DFT results

| formula | space group | system | theory | remark | result | experiment |
|---|---|---|---|---|---|---|
| gold (Au) | I4/mmm | - | EAM (force field) | - | c44 53.49 GPa; νH 0.432 | Au (Fm-3m): Poisson's ratio 0.42 (hard drawn) |
| CsMoF3 | Pm-3m | - | DFT (PBEsol) | - | K0 90 GPa | - |
| 3C-silicon carbide | F-43m | - | PBE+D3 | - | K0 218 GPa | bulk modulus 220 GPa (β) |
| Ce2AuO4 | I4/mmm | - | DFT (PBEsol) | - | ρ 9.071 g/cm³; avg. NN distance rNN 2.237 Å; a-axis lattice constant 4.122 Å; c 11.66 Å; ⟨dNN⟩ (Ce site, 4-fold coordination) 2.369 Å | - |
| MgZn4O5 | Cm | -0.5% biaxial strain in the (100) plane | HSE06@PBE | - | calculated lowest direct bandgap 2.899 eV | Zn0.8Mg0.2O (alloy, Fm-3m): smallest direct gap 4.73 eV (film, abstract says band gap) |
| Ca6As2Cl3Br3 | Pmmm | -4.5% biaxial strain in the (001) plane | DFT (PBEsol) | - | reciprocal of the direction-averaged inverse hole effective mass 0.317 mₑ; E_strain 44.64 meV/atom; half-trace of the in-plane stress tensor (compression negative) -6.256 GPa | - |
| Ni4In7Sb | R3m | - | SevenNet-0 (machine-learned potential) | - | shear modulus (VRH average) 19.85 GPa; VRH-averaged elastic modulus E 54.83 GPa; c11 102.2 GPa; c12 63.40 GPa; c13 64.94 GPa; c33 100.2 GPa | - |
| NiHgF3 | Pm-3m | - | DFT (PBEsol) | - | net magnetization 0.41 μB/atom | - |
| Ge2SnSiO8 | Pmmm | - | DFT (PBEsol) | - | lowest ω_opt(Γ) (< 0 if imaginary) 111.1 cm⁻¹; mean clamped-ion dielectric constant 4.266; zero-frequency electronic refractive index (directional average) 2.065 | - |
| CuAu-ordered GaAlAs2 | - | - | DFT (PBE) | - | reciprocal of the direction-averaged inverse hole effective mass 0.135 mₑ | - |
| CsNaCd8As6 | Pmmm | - | MACE-MPA-0 (machine-learned potential) | without LO-TO splitting | highest optical phonon frequency at Γ 168 cm⁻¹ | - |
| cuprite-type Ag2O | Pn-3m | at 2 GPa | DFT (LDA) | - | a-axis lattice constant 4.605 Å; ρ 7.883 g/cm³; avg. NN distance rNN 1.994 Å; ⟨dNN⟩ (Ag site, 2-fold coordination) 1.994 Å | Ag2O (cubic, Pn-3m) at ambient pressure: density 7.143 g/cm³ (289.8 K); Ag2O (cuprite, Pn-3m) at ambient pressure: a = 4.72 Å |
| Zr2GeSiO8 | I-4 | -1.5% biaxial strain in the (110) plane | HSE06@PBE | - | calculated lowest direct bandgap 6.197 eV | - |
| α-LiAlO2 | R-3m | -1% biaxial strain in the (0001) plane | PET-OMat-S (machine-learned potential) | without LO-TO splitting | highest optical phonon frequency at Γ 711 cm⁻¹ | - |
| KLaTe2 | R-3m | - | HSE06@PBE | - | calculated band gap Eg 2.33 eV | - |
| HfSnS2Se2 | - | sheet, +6% biaxial strain in its plane | DFT (PBEsol) | - | E_strain 64.71 meV/atom; avg. in-plane σ2D (tension > 0) 3.770 N/m | - |
| TiMoCo4 | F-43m | - | PET-OMat-S (machine-learned potential) | without LO-TO splitting | highest optical phonon frequency at Γ 377 cm⁻¹ | - |
| ZrNbO4 | P21 | - | SevenNet-0 (machine-learned potential) | - | lowest ω_opt(Γ) (< 0 if imaginary) 93.88 cm⁻¹ | - |
| SnSe2 | - | sheet | DFT (r2SCAN) | - | reciprocal of the direction-averaged inverse hole effective mass 0.370 mₑ | - |
| WMoSe4 | P-3m1 | +3% biaxial strain in the (0001) plane, other dimensions held | rev-vdW-DF2 | - | E_strain 23.69 meV/atom; half-trace of the in-plane stress tensor (compression negative) 5.928 GPa | - |
| HfTi3N2 | Pmn21 | +1.2% biaxial strain in the (001) plane | PET-OMAD-S (machine-learned potential) | - | atomic volume 13.0 Å^3/atom | - |
| AlB3As4 | P-6m2 | - | r2SCAN+rVV10 | - | heat of formation 0.58 eV atom⁻¹ | - |
| cubic lead titanate | Pm-3m | started as Pmmm | HSEsol | - | calculated lowest direct bandgap 2.665 eV | - |
| PbMgSe2 | R-3m | at 1 GPa | DFT (PBEsol) | - | reciprocal of the direction-averaged inverse hole effective mass 0.242 mₑ | - |
| Ni6MnO8 | R-3m | - | PW91 | - | net magnetization 0.20 μB/atom | - |
| NaSn3 | Pm-3m | -1.2% uniaxial strain along [001] | DFT (PBE) | - | N(E) within ~0.2 eV of EF 0.431 states/eV per atom | - |
| Ta4MoC5 | R-3m | - | WC | - | N(E) within ~0.2 eV of EF 0.361 states/eV per atom | - |
| WTiCSi | R3m | - | PET-MAD-S 1.6 (machine-learned potential) | without LO-TO splitting | highest optical phonon frequency at Γ 650 cm⁻¹ | - |
| V2TaMoS8 | P-6m2 | +2.25% biaxial strain in the (0001) plane | DFT (PBEsol) | - | net magnetization 0.14 μB/atom | - |
| HfSnSe3Te | Cm | +2% biaxial strain in the (100) plane | PBE+D3(BJ) | - | N(E) within ~0.2 eV of EF 0.376 states/eV per atom; half-trace of the in-plane stress tensor (compression negative) 1.729 GPa | - |
| Ba4PdO6 | R-3c | - | DFT (PBE) | - | heat of formation -2.12 eV atom⁻¹ | - |
| Ti4Co7Ge6 | Im-3m | - | DFT (PBEsol) | doubtful | N(E) within ~0.4 eV of EF 0.624 states/eV per atom | - |